First-principles data

PBEsol gives the point defect Ga_Pt in orthorhombic PtSi (1 in 16) an average DOS within approximately ±0.4 eV of the Fermi level of 0.282 states/eV per atom.
optB88-vdW gives Fe substituting for Co in CoNi2S4 (space group Fddd) (1 in 4) (remark: doubtful: it includes the strain energy of another functional's geometry) an energy of substitution of 0.04 eV.
r2SCAN gives a neutral O vacancy (site 1 of 8) in Ag2Ta8O21 (space group C2/m) (31-atom cell) an average outward displacement of the defect's nearest neighbors of -0.263 Å and a maximum atomic displacement in the host lattice of 0.652 Å.
PBE gives the (11-20) face of hexagonal WO₃ (space group P6/mmm) (12.4 Å film) an average nearest-neighbour interatomic distance of 1.820 Å, a z_max − z_min of the slab's atomic positions of 11.44 Å and a minimum interatomic distance of 1.700 Å.
HSE06@PBE gives the (100) face of InGaAlAs₃ (space group Imm2) (4.1 Å film) an E_vac − E_VBM of 5.54 eV.
PBE+D3(BJ) gives Sn substituting for Ga in In3GaSe4 (space group P3m1) (1 in 4) (remark: doubtful: the moment doesn't fit the electron count, so bands are partly filled on this k-mesh) a net μ_spin per cell of 0.556 Bohr magnetons and a largest atomic spin magnetic moment of 0.078 Bohr magnetons.
PBE gives EuGe2-type CaSi₂ (space group P-3m1) an a of 3.890 Å, a cell parameter along the c axis of 4.927 Å, a D_calc of 2.476 g/cm3, an average nearest-neighbour interatomic distance of 2.612 Å and a minimum interatomic distance of 2.401 Å. Measurements on it find a = 3.85, c = 5.2 Å (diffraction). Measurements on CaSi2 (C12, R-3m) find a density of 2.5 g/cm³.
PBEsol+D3(BJ) predicts that the (010) surface of Ag3In2BiO6 (space group C2/m) (15.3 Å film) has a calculated bandgap energy of 1.57 eV.
PW91 predicts that the (11-20) surface of Cd2SSe (space group R-3m) (8.0 Å film) has an E_vac − E_CBM of 4.81 eV.
PBE gives a neutral O interstitial in fluorite-type PtAl2 (space group Fm-3m) (24-atom cell) an average DOS within approximately ±0.4 eV of the Fermi level of 0.358 states/eV per atom.
PBE gives ordered In₀.₅Ga₀.₅Te (space group P2/m) an a of 7.412 Å, a b of 4.406 Å and a cell parameter along the c axis of 10.51 Å.
r2SCAN gives the (010) face of ZrPtSi₂ (space group Pmc2₁) (20.8 Å film) an E_vac − EF of 3.04 eV.
rSCAN predicts that HfSbCl (space group P3m1) has an average DOS within approximately ±0.2 eV of the Fermi level of 0.533 states/eV per atom.
PBE gives α-Li₂O an a of 4.627 Å, a D_calc of 2.004 g/cm3, an average nearest-neighbour interatomic distance of 2.003 Å and a minimum interatomic distance of 2.003 Å. In the lab, it shows a = 4.628 Å (antifluorite) and a density of 2 g/cm³ (293 K).
MACE-MPA-0 (machine-learned potential) predicts that ordered LaAl₀.₂₅Ga₀.₇₅O₃ (space group R-3) has a polycrystalline shear wave velocity of 3.515 km s⁻¹ and an elastic-constant Debye temperature TD of 511.7 K.
PBEsol gives the (110) surface of zinc-blende BP (space group F-43m) (4.8 Å film) an E_vac − EF of 5.95 eV.
PBEsol gives Nb substituting for Ta (site 1 of 4) in TaSiC2 (space group P3m1) (1 in 12) (remark: doubtful: the average over energy may be far from the value at the Fermi level itself, and can even change the other way) an average DOS within approximately ±0.4 eV of the Fermi level of 0.248 states/eV per atom.
PBE+D3(BJ) predicts that a sheet of SbNbTe₄ (space group Pmn2₁) (1 layer) has an average nearest-neighbour interatomic distance of 2.875 Å, a geometric thickness (center to center of the outermost atoms) of 4.774 Å, an a of 3.679 Å and a b of 6.160 Å.
optB88-vdW predicts that ordered PtS₀.₈Se₁.₂ (space group P1) (remark: doubtful) has an average DOS within approximately ±0.4 eV of the Fermi level of 0.195 states/eV per atom.
PBEsol predicts that a (001) film of BaLa₂HfO₆ (about 9 Å thick (on the ordered crystal's own axes)) has an E_vac − E_VBM of 4.02 eV.
PBEsol predicts that the (110) face of chalcopyrite CuGaSe₂ (11.9 Å film) has an E_vac − E_CBM of 4.25 eV. Measurements on CuGaSe2 (I-42d) find an electron affinity of 4 eV.
r2SCAN predicts that the neutral point defect Ti_Zr in ZrTi₂N₃ (space group I4/mmm) (30-atom cell) has an average outward displacement of the defect's nearest neighbors of -0.056 Å and a maximum atomic displacement in the host lattice of 0.061 Å.
r2SCAN gives Ti₆CN₅ (space group P2/m) a formation energy of -1.84 eV/atom.
HSE06@PBE gives In₂AlPAs₂ (space group Imm2) a calculated bandgap energy of 1.26 eV.
PBE gives the (001) surface of BiAlO3 (space group C2/m) (13.5 Å film) an E_vac − E_VBM of 5.04 eV.
PBE+D4 gives the (10-10) face of Na₂LiF₃ (space group P-3m1) (5.5 Å film) an E_vac − E_VBM of 7.48 eV.
MACE-MPA-0 (machine-learned potential) gives ordered Sr₁.₅Ca₁.₅Hg₂ (space group Amm2) a mean atomic volume of 33.9 Å^3/atom.
PET-OMat-S (machine-learned potential) gives PtGa₄ (space group Ccce) (remark: doubtful: it relaxed to a cell whose proportions differ from the given one's by over 8%) a mean atomic volume of 19.2 Å^3/atom.
MACE-MPA-0 (machine-learned potential) predicts that the (110) face of rock-salt BaO (5.9 Å film) has a γ_surf of 0.88 J/m².
LAK predicts that the point defect Ni_Ir in A15 V₃Ir (25% Ni) has an average DOS within approximately ±0.4 eV of the Fermi level of 0.807 states/eV per atom.
PBE predicts that Cd₃SSeTe (space group Imm2) has a mean atomic volume of 30.6 Å^3/atom.
PBE predicts that the (110) face of B1 BaTe (12.5 Å film) has a γ_surf of 0.51 J/m².